DFT results

Within DFT (LDA), ordered In0.5Ga0.5P0.5As0.5 (P3m1) ((0001) in-plane biaxial strain of +2.4%) is found to have a V/N of 24.4 Å3/atom.
A15 V3Co ((001) in-plane biaxial strain of +0.8%) was studied in DFT (PBEsol), where its V/N equals 12.3 Å3/atom.
KLiBi2O6 (R3) was studied in PBEsol+D3(BJ), where its V/N equals 13.7 Å3/atom.
Within DFT (PBEsol), Ca2SiO4 (P21/c) (-1.5% uniaxial strain parallel to [100]) is found to have a V/N of 13.3 Å3/atom. In experiments on unstrained Ca2SiO4 (P21/c), the volume is 12.37 Å³/atom (diffraction).
Within DFT (PBE), B2 HfOs is found to have a V/N of 17.3 Å3/atom. In experiments on HfOs (Pm-3m), the volume is 16.99 Å³/atom (diffraction).
Within DFT (PBEsol), Ta4CN (P31m) ((0001) in-plane biaxial strain of -0.5%) is found to have a V/N of 13.2 Å3/atom.
PtHg2 (P4/mmm) (-1.5% uniaxial strain parallel to [110]) was studied in PET-MAD-S 1.6 (machine-learned potential), where its V/N equals 22.3 Å3/atom. Measurements on unstrained PtHg2 (P4/mmm) find a volume of 21.33 Å³/atom (diffraction).
Within PET-MAD-S 1.6 (machine-learned potential), In2NSb (P-4m2) is found to have a V/N of 23.7 Å3/atom.
face-centered cubic Cu was studied in DFT (r2SCAN), where its V/N equals 11.5 Å3/atom. In experiments on it, the volume is 11.81 Å³/atom (diffraction).
Within PET-OMat-S (machine-learned potential), Ba2LaCu3O7 (Pmmm) is found to have a V/N of 14.2 Å3/atom.
Li2BiNbO6 (R3) was studied in SevenNet-0 (machine-learned potential), where its V/N equals 11.6 Å3/atom.
Ir3Co7 (P3m1) ((0001) in-plane biaxial strain of -0.5%) was studied in DFT (PBEsol), where its V/N equals 11.7 Å3/atom.
Within rev-vdW-DF2, Sc2Ge2Te5 (P3m1) (ordered P3m1 structure with 29% unlike-atom pairs) is found to have a V/N of 28.2 Å3/atom.
Within CHGNet 0.3.0 (machine-learned potential), rosiaite-type SrSb2O6 ((0001) in-plane biaxial strain of -1.5%) is found to have a V/N of 14.7 Å3/atom. In the lab, unstrained SrSb2O6 (P-31m) shows a volume of 14.35 Å³/atom (294 K, diffraction).
ordered W0.75Mo0.25S2 (P-6m2) (pressure: 8 GPa) was studied in GFN1-xTB (tight binding), where its V/N equals 15.5 Å3/atom.
ZrNbSi2 (Pmmm) (pressure: 2.5 GPa) was studied in DFT (PBE), where its V/N equals 16.7 Å3/atom.
Within MACE-MPA-0 (machine-learned potential), MnP-type FeP (Pnma) is found to have a V/N of 10.6 Å3/atom. In the lab, it shows a volume of 11.80 Å³/atom (diffraction).
Within PET-OMat-S (machine-learned potential), K2Sn2Se5 (C2/c) is found to have a V/N of 31.9 Å3/atom.
ordered In0.8Al0.2As (I-4m2) was studied in MACE-MPA-0 (machine-learned potential), where its V/N equals 28.3 Å3/atom.
Within DFT (r2SCAN), Au3Cu3Sn5Bi (P3m1) ((0001) in-plane biaxial strain of +1.6%) is found to have a V/N of 21.7 Å3/atom.
Al3PSb2 (I-4m2) was studied in DFT (PBE), where its V/N equals 26.8 Å3/atom.
Within DFT (r2SCAN), ordered In0.5Ga0.5P0.5Sb0.5 (Pmm2) ((001) in-plane biaxial strain of +1%) is found to have a V/N of 27.5 Å3/atom.
ScZnGe (P-62m) was studied in vdW-DF-C09, where its V/N equals 17.1 Å3/atom.
Within DFT (PBE), Cs2SnI6 double perovskite is found to have a V/N of 48.6 Å3/atom. In experiments on it, the volume is 43.67 Å³/atom (293 K, diffraction).
Within DFT (PBE), Na2CaOF2 (P4/mmm) is found to have a V/N of 17.0 Å3/atom.
ordered Ge0.5Sn0.5O2 (Cmmm) (-1.5% uniaxial strain parallel to [010]) was studied in rigid-ion Morse (force field), where its V/N equals 10.5 Å3/atom.
Within DFT (LDA), tetragonal SnO is found to have a V/N of 16.7 Å3/atom. As measured, it has a volume of 17.46 Å³/atom (diffraction).
Within rigid-ion Morse (force field), ordered Mg0.5Zn0.5O (Cm) ((100) in-plane biaxial strain of +1%) is found to have a V/N of 11.9 Å3/atom.
SnCuPF (P4/mmm) was studied in DFT (r2SCAN), where its V/N equals 17.2 Å3/atom.
AuCuSn2 (P-3m1) ((10-10) in-plane biaxial strain of -2.4%) was studied in DFT (PBEsol), where its V/N equals 20.3 Å3/atom.
PdS (Fm-3m) was studied in DFT (PBE), where its V/N equals 16.1 Å3/atom. Measurements on PdS (P42/m) find a volume of 17.08 Å³/atom (diffraction).
cubic CsPbF3 (Pm-3m) was studied in SevenNet-l3i5 (machine-learned potential), where its V/N equals 23.5 Å3/atom. When it is measured, the volume is 22.12 Å³/atom (diffraction).